Calculated properties

[HSE06] SrLa2Ta2N6 (I4/mmm, no. 139): computed band gap = 0.84 eV
[DD-RSH-CAM with spin-orbit coupling] chalcopyrite CuBSe2 (I-42d, no. 122): computed band gap = 2.59 eV
[HSE06+D3] ZrSnS3 (Pnma, no. 62): computed band gap = 1.28 eV [measured: band gap = 1.16 eV (powder, optical measurement)]
[HSE06] ScInTe3 (Fddd, no. 70): computed band gap = 0.27 eV
[G0W0 with spin-orbit coupling] Ag2CdSiTeS3 (Cm, no. 8): computed band gap = 1.66 eV
[HSE06] Ti2Si2O7 (C2/m, no. 12): computed band gap = 3.19 eV
[G0W0 with spin-orbit coupling] brownmillerite-type Sr2In2O5: computed band gap = 2.87 eV
[TASK] CaGaO(BO3) (Ccc2, no. 37): computed band gap = 6.33 eV
[DD-r²SCANH with spin-orbit coupling] HfGeO4 (I41/amd, no. 141): computed band gap = 7.45 eV
[HSE06+D3] Pm2Ga2Se (R-3m) (remark: 4f levels left out): computed band gap = 0.00 eV
[r²SCAN+rVV10] Na2ZrSe3 (C2/m, no. 12): computed band gap = 1.64 eV
[r2SCAN] DyFeSi (P4/nmm, no. 129) (remark: 4f levels left out): computed band gap = 0.00 eV
[r²SCAN+U] Sr16FeV7O32 (P4/mmm, no. 123): computed band gap = 0.53 eV
[HSE06] Y16HfZr15O56 (R-3m, no. 166): computed band gap = 4.43 eV
[G0W0 with spin-orbit coupling] CsAg2AuTe2 (C2/m, no. 12): computed band gap = 1.08 eV
[r²SCAN+rVV10] FeCo4Al (P3m1): computed band gap = 0.00 eV
[r2SCAN] MgFeGaO4 (Imma, no. 74): computed band gap = 1.59 eV
[r2SCAN] Ho2NiAl8 (P4/mmm) (remark: 4f levels left out): computed band gap = 0.00 eV
[GW (G0W0@r²SCAN)] BiScTe3 (R3m, no. 160), start: r²SCAN: computed band gap = 1.48 eV
[HSE06+D3] InSe (R3m, no. 160): computed band gap = 1.13 eV [measured: band gap = 1.29 eV (γ)]
[GW (G0W0@r²SCAN)] BeCdSn2P4 (I-4), start: r²SCAN: computed band gap = 1.69 eV
[DD-RSH-CAM with spin-orbit coupling] CBrF3 (Cmc21, no. 36): computed band gap = 9.42 eV
[HSE06] Sm2CuMnO6 (P21/c, no. 14) (remark: 4f levels left out): computed band gap = 2.54 eV
[HSE06+D3] rutile SnO2: computed band gap = 3.13 eV [measured: band gap = 3.6 eV (300 K, optical)]